ScTi3N4 [Cmmm] / r2SCAN / percentage of the positive CTE contribution offset by negative-Grüneisen modes at 300 K (r2SCAN): 0.00 % / r2SCAN full-QHA average linear CTE at 300 K: 7.6 ppm/K
Y4Ti3SnO14 [R-3m] / HSE06 / calculated bandgap: 4.8 eV
V6O13 [Fmmm] / r2SCAN (remark: the magnetic order is undecided) / net magnetic moment μ: 0.0 μB/atom
CaVSi2O6 [C2/c] / Boltzmann equation in the hybrid HSE06 (remark: without scattering by spins) / κL anisotropy (max/min) at 300 K from the HSE06 phonon BTE: 1.81 / phonon thermal conductivity κph in the direction where it is lowest, from the Boltzmann equation with HSE06 at 300 K: 5.56 W/(m K) / κl,avg (HSE06, T = 300 K): 7.08 W/(m K)
BiMg2InN4 [Pmn21], (110) surface / r2SCAN / E_surf: 1.4 J/m²
orthorhombic LaFeO3 / r2SCAN / incompressibility: 175 GPa [experiment: bulk modulus 172 GPa (high-pressure diffraction)]
Y3U2Ru4 [C2/m] / r2SCAN / incompressibility: 105 GPa
RbEr2CuS4 [Cmcm] / r2SCAN / incompressibility: 61 GPa
Mg4TeS3 [R3m] / G0W0@r2SCAN (with r2SCAN's spin-orbit coupling added) / smallest direct bandgap in single-shot GW (G₀W₀) with spin–orbit effects: 2.81 eV / calculated energy of the minimum direct gap above Eg in G₀W₀ with SO coupling: 0.00 eV
Na2GeO3 [Cmc2_1], temperature: 300, mass of: Na, mass: 6.9 / Boltzmann equation in r2SCAN, with Na's mass set to 6.9 / Tr(κph)/3 at T = 300 K from the phonon Boltzmann equation at the r2SCAN level, with one atomic species assigned a different mass: 6.97 W/(m K) / largest eigenvalue of κ_lat (r2SCAN, phonon BTE, T = 300 K, one element's mass altered): 8.34 W/(m K) / smallest principal component of the lattice thermal conductivity tensor at 300 K from the Boltzmann transport equation with r²SCAN and a modified mass for one element: 6.21 W/(m K) / ratio of maximum to minimum directional lattice thermal conductivity at 300 K from the Boltzmann transport equation with r2SCAN and an altered atomic mass for one element: 1.34 / isotopically pure average lattice thermal conductivity at 300 K (r2SCAN, BTE, one element's mass changed): 7.03 W/(m K) / mean fractional linewidth ⟨Γ/ω⟩ at T = 300 K from the phonon BTE (r2SCAN, one element assigned a different mass): 2.51 %
CaGaTi(PO4)3 [R3c] / r2SCAN+U / density ρ: 3.24 g/cm3 / decomposition energy (negative if stable): 1 meV per atom
VF3 [R-3c] / r2SCAN+U / formation enthalpy: -3.2 eV/atom [experiment: formation enthalpy -1297 kJ/mol (298.15 K)]
(111)-oriented Sr2CuGa7 surface [P-4m2] / r2SCAN / E_surf: 0.9 J/m²
Nb2NiSi2 [C2/m], spin-orbit: if heavy / isotropic Eliashberg theory in r2SCAN / r2SCAN superconducting transition temperature from isotropic Eliashberg theory including any spin-orbit correction: 0.0 K
(100)-oriented LaIrGe2 surface [Cmcm] / r2SCAN / E_surf: 1.4 J/m²
trirutile Cr2WO6 / r2SCANh / calculated bandgap: 2.4 eV